pyrite-type NiAs2 (space group #205) by WC -> DOS within ~0.4 eV of E_F 0.282 states/eV per atom
ε-TiH2 by rSCAN -> calculated energy band gap 0.00 eV [experiment: TiH2 (phase not stated): band gap = 0 eV (a metal, no gap)]
LaTe (space group P63/mmc) by PBEsol+D3(BJ) -> calculated energy band gap 0.00 eV [experiment: LaTe (NaCl type, Fm-3m): band gap = 0 eV (a metal, no gap)]
half-Heusler TiCoSb (space group #216), under biaxial strain of -1.2% in the (001) plane by LDA (remark: doubtful) -> electron band mass 2.13 m_e
KYS2 (space group R-3m), at 6 GPa by PBEsol -> second-order elastic constant C33 108.8 GPa, second-order elastic constant C44 48.09 GPa, isotropic Poisson ratio (VRH) 0.277, polycrystalline longitudinal elastic wave velocity v_l 5.935 km s⁻¹, transverse acoustic velocity v_T in polycrystalline form 3.298 km s⁻¹, elastic Debye temperature θ_D 387.1 K
double perovskite Cs2NaYF6 by PBEsol -> bulk elastic modulus 37 GPa
Ga2BAs2Sb (space group I-4m2) by optB88-vdW -> calculated energy band gap 0.00 eV
ScInN2 (space group #122) by PBEsol -> direction-averaged n(0) 2.603, optical birefringence (extraordinary minus ordinary) 0.012
hexagonal close-packed Mg, under biaxial strain of -3% in the (0001) plane by PBEsol -> volume 21.9 Å^3/atom [experiment: unstrained Mg (P63/mmc): volume = 23.24 Å³/atom (diffraction)]
AlBP2 (space group #160), under biaxial strain of -0.5% in the (11-20) plane by PBEsol -> out-of-plane strain normal to (11-20) 0.261 %
fluorite-type AuIn2, under uniaxial strain of +1% in the [110] direction by PBEsol -> DOS within ~0.2 eV of E_F 0.348 states/eV per atom, mean carrier speed at the Fermi energy 11.36 10⁵ m/s, Drude plasma energy ħω_p averaged over directions 7.357 eV, direction-averaged resistivity scaling figure of merit (ρ_0λ) 11.18 10⁻¹⁶ Ω m², total energy per atom referenced to zero strain 0.464 meV per atom, uniaxial stress (tension positive) 0.674 GPa
NbRuRhGa (space group P4mm) by PBEsol -> elastic Debye temperature θ_D 373.5 K
CdCS3 (space group R-3c) by r2SCAN (remark: doubtful: it includes the strain energy of another functional's geometry) -> heat of formation -0.09 eV/atom
LiNbO2 (space group P63/mmc), at 4 GPa by PBEsol -> lowest q = 0 optical phonon frequency ν_opt (minus sign if imaginary) 76.97 1/cm, directionally averaged lattice thermal conductivity κ_L at 300 K 29.39 W/(m·K), 300 K lattice thermal conductivity (LTC) transverse to the c axis 40.49 W/(m·K)
B2 PdIn by LDA -> DOS within ~0.2 eV of E_F 0.362 states/eV per atom, mean carrier speed at the Fermi energy 9.688 10⁵ m/s
MgO, under biaxial strain of -1.5% in the (001) plane by MACE-MPA-0 (machine-learned potential) -> total energy per atom referenced to zero strain 4.249 meV per atom, direction-averaged in-plane stress σ_ip (positive for tension) -4.891 GPa
HfZrN2 (space group #187) by PET-MAD-S 1.6 (machine-learned potential) -> bulk elastic modulus 224 GPa
Cs2AgSbCl6 double perovskite (space group #225), under an applied pressure of 4 GPa by MS2 -> electron band mass 0.36 m_e
LiF, under biaxial strain of -0.5% in the (111) plane by PBEsol (remark: without LO-TO splitting) -> maximum zone-center phonon frequency (no LO-TO splitting) 322 1/cm [experiment: unstrained LiF (Fm-3m): highest zone-centre phonon = 305.2 cm⁻¹]
rock-salt RbI by LDA -> orientationally averaged effective hole mass (harmonic average) 0.890 m_e, G_VRH 6.29 GPa, isotropic Young's modulus in the Voigt–Reuss–Hill (VRH) scheme 16.54 GPa, second-order elastic constant C11 38.06 GPa, second-order elastic constant C12 3.18 GPa, second-order elastic constant C44 2.66 GPa [experiment: shear modulus = 5 GPa, Young's modulus = 13.04 GPa (NaCl structure, polycrystal, 298 K, Voigt-Reuss-Hill average of single-crystal constants, from single-crystal elastic constants), C11 = 25.85 GPa (rock salt, single crystal), C12 = 3.7 GPa (295 K), C44 = 2.8 GPa (rock-salt)]
2H-LiNbS2 (space group #194) by rev-vdW-DF2 -> calculated energy band gap 0.73 eV
ScGaAlN3 (space group #156), lattice fixed to that of ScInAlN3 by PBEsol -> electron band mass 0.46 m_e
In4P3N (space group P-43m) by PBEsol -> G_VRH 32.58 GPa, isotropic Young's modulus in the Voigt–Reuss–Hill (VRH) scheme 85.72 GPa, maximum zone-centre phonon frequency ω_max of the modelled cell 428.2 1/cm, mixing energy relative to InP and InN in the F-43m structure 96.08 meV per atom, isotropic Poisson ratio (VRH) 0.316, empirically estimated Vickers hardness 4.919 GPa
LuAu2 (space group #139), lattice fixed to that of ScAu2 by CHGNet 0.3.0 (machine-learned potential) -> G_VRH 22.98 GPa, isotropic Young's modulus in the Voigt–Reuss–Hill (VRH) scheme 65.62 GPa, second-order elastic constant C11 147.9 GPa, second-order elastic constant C12 138.2 GPa, second-order elastic constant C13 147.0 GPa, second-order elastic constant C33 270.4 GPa